Computed values

Crystal  Space group  Method  Volume [Å³ per atom]  experiment
monoclinic Na$_2$C$_3$O$_7$  P2$_1$  r2SCAN meta-GGA  14  -
AgRuO3  R-3c  r2SCAN meta-GGA  11  -
monoclinic TiVCl$_4$  P2/c  r2SCAN+U+rVV10  22  -
trigonal YAgCd$_2$Te$_4$  P3m1  r2SCAN+rVV10  33  -
BaCrVF7  C2  r2SCAN meta-GGA  13  -
tetragonal Hf$_2$CuSb$_3$  P$\bar{4}$m2  r2SCAN meta-GGA  22  volume 22.03 Å³/atom (diffraction)
AcCuGe  P63/mmc  r2SCAN meta-GGA  24  -
V2O2F  I4/mmm  r2SCAN+rVV10  10  -